DFT results

chromium germanium carbide MAX phase [#194] was studied in r²SCAN, where its V/N equals 12 A^3/atom.

Within r²SCAN, Ti2TaNb [Cmmm] is found to have a net magnetization of 0.5 Bohr magnetons per atom.

yttrium borate [#167] was studied in GGA-PBE, where its net magnetization equals 0.0 Bohr magnetons per atom.

Mn3F7 [#9] was studied in r2SCAN+U, where its ΔE_f equals -2.8 eV per atom.

L21 AlTaNi2 was studied in r²SCAN, where its bulk elastic modulus equals 211 GPa.

Within r²SCAN, CdRh2Sm2 [#127] is found to have a ρ_calc of 9.44 g/cm^3, an energy above the convex hull of competing phases of 20 meV per atom and a Fermi-level density of states of 0.62 per eV per atom.

Within r2SCAN+U, VP2O7 [#4] is found to have a ΔE_f of -2.5 eV per atom.

FeRbSBr2 [#71] was studied in r2SCAN+rVV10, where its net magnetization equals 0.0 Bohr magnetons per atom.

Ni3Mn [#139] was studied in r²SCAN, where its ρ_calc equals 8.54 g/cm^3, its energy above the convex hull of competing phases equals 70 meV per atom, its cohesive energy of the solid equals 4.43 eV per atom and its Fermi-level density of states equals 0.91 per eV per atom.

Within r²SCAN, manganese copper nitride [#123] is found to have a V/N of 12 A^3/atom.

Within r²SCAN, PtMg2O4 [#74] is found to have a net magnetization of 0.0 Bohr magnetons per atom.

Within r²SCAN, V2MgB6 [#166] is found to have a V/N of 8 A^3/atom.

Within GGA-PBE, ZrFeOF5 [#74] is found to have a V/N of 18 A^3/atom.

Within a test of r2SCAN's magnetic order (no splitting calculated), ReCo2O6 [#136] is found to have a HSE06-calculated average altermagnetic (AM) splitting of opposite-spin bands of 0.000 eV.

Within r2SCAN+U, OsFeO4 [#12] is found to have a V/N of 11 A^3/atom.

BaPb2PF11 [#65] was studied in r2SCAN+rVV10, where its net magnetization equals 0.0 Bohr magnetons per atom.

Within r²SCAN, GdB2C [#141] is found to have a ρ_calc of 6.84 g/cm^3, an energy above the convex hull of competing phases of 87 meV per atom, a cohesive energy of the solid of 6.48 eV per atom and a Fermi-level density of states of 0.15 per eV per atom.

Within r²SCAN, AuEuGe [#194] is found to have a modulus of elasticity in shear of 30 GPa and a Young's modulus (Y) of 78 GPa.

SnNi2Yb [#225] was studied in r²SCAN, where its largest local moment equals 0.47 Bohr magnetons, its saturation magnetisation μ_0M_s equals 0.00 T, its Fermi-level spin polarization magnitude equals 0.0 % and its lowest energy among non-FM spin configurations, referenced to FM equals -35 meV per magnetic atom.

Tl3Fe2Mo2O13 [P312] was studied in the learned potential PET-OMATPES, at its own relaxed structure and not DFT's, where its V_0 (MLIP-relaxed structure) equals 14.15 A^3/atom, its formation energy ΔE_f with structures relaxed and evaluated by a machine-learned interatomic potential equals -1.425 eV per atom and its MLIP energy above competing phases (MLIP-relaxed structures) equals 114 meV per atom.

Within r2SCAN+rVV10, NiCs2I4 [#123] is found to have a ΔE_f of -1.0 eV per atom.

Within HSE, LaLuY2O6 [R3] is found to have a V/N of 15 A^3/atom.

Within r²SCAN, TiMgH4 [#123] is found to have a ρ_calc of 2.64 g/cm^3, an energy above the convex hull of competing phases of 44 meV per atom, a cohesive energy of the solid of 2.98 eV per atom and a Fermi-level density of states of 0.01 per eV per atom.

PtY [#221] was studied in r²SCAN, where its bulk elastic modulus equals 121 GPa.

Within r²SCAN, Ni3CaB2 [#181] is found to have a ΔE_f of -0.4 eV per atom.

Experimentally, Li2ZrF6 (P-31m) has a volume of 11.09 Å³/atom (diffraction). Within r²SCAN, Li2ZrF6 [P-31m] is found to have a V/N of 11 A^3/atom.

Bi2TeSeI2 [#31] was studied in HSE06+D3, where its computed smallest direct gap equals 1.87 eV, its ρ_calc equals 7.49 g/cm^3 and its energy above the convex hull of competing phases equals 17 meV per atom.

Within r²SCAN, InCu4Sc [#216] is found to have a computed band gap of 0.0 eV.

Ti3BN [Cmcm] was studied in r²SCAN, where its net magnetization equals 0.0 Bohr magnetons per atom.

Within r²SCAN, Rh6NaAs4 [#187] is found to have a ρ_calc of 9.29 g/cm^3, a cohesive energy of the solid of 4.68 eV per atom and a Fermi-level density of states of 0.433 per eV per atom.

Ni2CoP [#82] was studied in GGA-PBE, where its V/N equals 11 A^3/atom.

K3As7 [#160] was studied in GGA-PBE, where its ρ_calc equals 2.96 g/cm^3 and its cohesive energy of the solid equals 2.67 eV per atom.